Q: What does PET-OMat-S (machine-learned potential) give for Ni₂GeSb (P6̄m2)?
A: The ΔE_f is -0.3 eV per atom.

Q: What does HSE06 give for HfRhPdZn (I4̄m2)?
A: The mean atomic volume is 16 A^3/atom.

Q: What does MS2 give for rutile SnO2 (P42/mnm) (+4.5% shear strain between [001] and [110])?
A: The E(ε) − E(0) is 7.352 meV per atom and the shear stress is 4.305 GPa.

Task: estimate the DD-r²SCANH result for Au₆TaNbS₈ (P4̄m2).
Answer: calculated band gap 1.5 eV

Q: What does PBEsol give for Y₂HfGa₅ (I4mm) (remark: without LO-TO splitting)?
A: The highest-frequency Γ mode without LO–TO splitting is 241 cm^-1.

Q: What does r²SCAN+SOC give for GdYIr₃Ga (R3m) (pressurized to 12 GPa)?
A: The calculated band gap is 0.0 eV.

Task: estimate the AM05 result for famatinite (Cu₃SbS₄) (remark: without LO-TO splitting).
Answer: highest-frequency Γ mode without LO–TO splitting 308 cm^-1
In the lab, Cu3SbS4 (I-42m) shows a highest zone-centre phonon of 340 cm⁻¹ (nanostructure, micro-Raman).

Task: estimate the HSE06 result for LaBi₂O₄Br (P4/mmm) (uniaxial strain ε = -0.8% along [100]).
Answer: calculated minimum direct energy gap 2.892 eV

Q: What does PET-OMAD-S (machine-learned potential) give for Hf3MoC4 (Pm-3m)?
A: The Hill-averaged shear modulus G_H is 160.5 GPa, the VRH-averaged elastic modulus E is 395.7 GPa, the C11 is 540.5 GPa, the C12 is 100.4 GPa, the C44 is 129.6 GPa and the Poisson's ratio from the Hill-averaged bulk and shear moduli is 0.233.

Task: estimate the TM result for LiSrCuCl₃F₃ (P1) (remark: not the ground state).
Answer: magnetic moment 0.2 Bohr magnetons per atom

Task: estimate the PBEsol result for Ge₄S₂SeTe (Cm) (pressurized to 1.5 GPa).
Answer: longest S bond length in the first coordination shell 2.566 Å and relative volume variation -2.927 %

Task: estimate the r²SCAN+rVV10 result for MgNi₂Al (P4/mmm).
Answer: ΔE_f -0.4 eV per atom

Q: What does LDA give for Cs2KRbAu2P2 (Pm)?
A: The electron effective mass is 0.40 m_e.

Q: What does r²SCAN+D3(BJ) give for Li2BaSe2 (P-3m1) (on the lattice of Li2BaS2)?
A: The calculated minimum direct energy gap is 3.058 eV.

Task: estimate the r2SCAN result for Si5C (Imm2) (at 4.5 GPa).
Answer: mean atomic volume 16 A^3/atom

Task: estimate the LDA result for tetragonal CaWO₄.
Answer: ΔE_f -3.0 eV per atom
When it is measured, the formation enthalpy is -1645.2 kJ/mol (single crystal, 298 K).

Q: What does r2SCAN give for BaSrMgAs₂ (Cmc2₁) (pressurized to 1 GPa) (remark: without LO-TO splitting)?
A: The highest-frequency Γ mode without LO–TO splitting is 277 cm^-1.

Task: estimate the r²SCAN+D3(BJ) result for ZrSn₂Te₆ (R3̄).
Answer: lowest zone-centre optic mode frequency (negative when imaginary) 32.76 cm^-1

Q: What does PBEsol give for wurtzite-derived Mg₂PN₃ (+2% biaxial strain parallel to (100)) (remark: without LO-TO splitting)?
A: The highest-frequency Γ mode without LO–TO splitting is 972 cm^-1.

Task: estimate the HSE06 result for Cd₃Zn₃S₂Te₄ (P3m1) ([11̄00], [0001] shear strain component = +2.25%).
Answer: lowest zone-centre optic mode frequency (negative when imaginary) 21.76 cm^-1

Task: estimate the r2SCAN result for Al5B2P2As5 (R3m).
Answer: electron effective mass 0.26 m_e

Task: estimate the r2SCAN result for Ga₂Te₅ (I4/m) (uniaxial strain ε = -2.4% along [001]).
Answer: lowest zone-centre optic mode frequency (negative when imaginary) 67.12 cm^-1, ε_∞ (isotropic average) 12.16 and isotropically averaged refractive index n(λ → ∞) 3.487

Q: What does r²SCAN+SOC give for Li₂AlIrO₄ (P2/m)?
A: The mean atomic volume is 9 A^3/atom.

Q: What does HSE06 give for V₄CN₃ (Pmm2) (at the lattice parameters of Ta₄CN₃)?
A: The calculated band gap is 0.0 eV.